Y2Ti2O5S2 (I4/mmm): theory against experiment

Band gap
- calculated, HISS: 2.49 eV
- calculated, EV93: 1.13 eV
- calculated, DD-RSH-CAM with spin-orbit coupling: 2.63 eV
- calculated, G0W0 with spin-orbit coupling: 2.56 eV
- calculated, DFT-r2SCAN: 1.14 eV
- calculated, DFT-PBEsol: 0.67 eV
- calculated, DFT (LDA): 0.57 eV
- calculated, DFT-PBE: 0.80 eV
- calculated, DFT-HSE06: 1.97 eV
- calculated, HSE06 with spin-orbit coupling: 1.90 eV
- calculated, GW (G0W0@r2SCAN): 2.59 eV
- calculated, HSEsol: 1.75 eV
- calculated, r2SCAN+rVV10: 1.14 eV
- measured: 1.9 eV (Ruddlesden-Popper type layered perovskite, tetragonal, powder, UV-vis diffuse reflectance spectroscopy)

Lattice constant a
- calculated, DFT-PBEsol: 3.755 Å
- calculated, DFT-HSE06: 3.756 Å
- measured: 3.77 Å (powder diffraction)

Lattice constant c
- calculated, DFT-PBEsol: 22.69 Å
- calculated, DFT-HSE06: 22.88 Å
- measured: 22.806 Å (powder diffraction)
- measured: 22.78 Å (powder X-ray diffraction)